Calculated properties

Calculations on tetragonal LaYTi2O6 [P4/mmm, No. 123] with RPBE (remark: doubtful: it includes the strain energy of another functional's geometry) yield a formation energy from the elements of -2.88 eV/atom.

Calculations on MgRuP2 [R3m] (at 3 GPa) with GGA-PBEsol yield an electronic DOS in a window of about ±0.2 eV centered on the Fermi energy of 0.830 states/eV per atom and an average v_F of 3.542 10⁵ m/s.

In the lab, TiCu (P4/nmm) shows a formation enthalpy of -22.2 kJ/mol (powder, calorimetry). With GGA-PBE, we obtain for gamma-TiCu [P4/nmm, No. 129] a formation energy from the elements of -0.14 eV/atom.

With r²SCAN+D3(BJ), we obtain for Bi2Sb4SeTe8 [Cm] (+1.5% biaxial strain in the (100) plane) a longest Sb–neighbour distance in the first coordination sphere of 3.236 Å and a lattice strain perpendicular to the (100) planes of -1.404 %.

Calculations on orthorhombic BiNbO4 [Pnna, No. 52] with GGA-PBEsol (remark: doubtful: it includes the strain energy of another functional's geometry) yield a formation energy from the elements of -2.07 eV/atom.

Calculations on hexagonal Tl3Pb [P63/mmc, No. 194] with DFT-LDA yield an electronic DOS in a window of about ±0.2 eV centered on the Fermi energy of 0.487 states/eV per atom.

With GGA-PBEsol, we obtain for R8 Ge (-2.25% biaxial strain in the (11-20) plane) an electronic DOS in a window of about ±0.2 eV centered on the Fermi energy of 0.129 states/eV per atom, a ΔE vs. the undeformed cell of 8.806 meV atom⁻¹ and a mean in-plane stress σ_∥ (positive = tensile) of -3.057 GPa.

Calculations on orthorhombic Cd5Ga3 [Pmmm, No. 47] (+3% biaxial strain in the (010) plane) with GGA-PBEsol yield an electronic DOS in a window of about ±0.2 eV centered on the Fermi energy of 0.351 states/eV per atom and a mean in-plane stress σ_∥ (positive = tensile) of 2.040 GPa.

With GGA-PBE, we obtain for orthorhombic MnFeCo2Ni4 [Pmm2, No. 25] (-1% uniaxial strain along [100]) an a-axis lattice constant of 3.539 Å, a unit-cell parameter b of 5.015 Å, a unit-cell parameter c of 5.043 Å, a ρ of 8.598 g/cm3, a mean nearest-neighbour distance of 2.490 Å and a d_min(Co–first shell) of 2.476 Å.

Calculations on tetragonal Hg2Cr2OF6 [I41/amd, No. 141] with PBE+U yield an atomic volume of 14.6 Å³ per atom.

Calculations on a sheet of BiSbBr6 with GGA-PBEsol yield a mean nearest-neighbour distance of 2.816 Å, a height difference Δz between the highest and lowest atoms of 3.303 Å, an a-axis lattice constant of 7.115 Å and an avg. NN distance at the Br site (2 neighbors) of 2.838 Å.

With rSCAN, we obtain for Ba2SnTiO6 [Fm-3m] a formation energy from the elements of -2.99 eV/atom.

With GGA-PBE, we obtain for monoclinic TiPt3Si3Ge [Pm, No. 6] (-2% uniaxial strain along [010]) an electronic DOS in a window of about ±0.2 eV centered on the Fermi energy of 0.557 states/eV per atom.

Calculations on Pb3HfNb2O9 [Cmmm] (-0.5% biaxial strain in the (001) plane) with WC yield an electronic DOS in a window of about ±0.4 eV centered on the Fermi energy of 0.309 states/eV per atom, a ΔE vs. the undeformed cell of 0.784 meV atom⁻¹ and a mean in-plane stress σ_∥ (positive = tensile) of -1.987 GPa.

With GGA-PBEsol, we obtain for hexagonal K3Li3Bi2 [P-6m2, No. 187] a computed energy gap of 0.25 eV.

When Ni (Fm-3m) is measured, the band gap is 0 eV (a metal, no gap). With DFT-LDA, we obtain for hexagonal close-packed Ni a computed energy gap of 0.00 eV.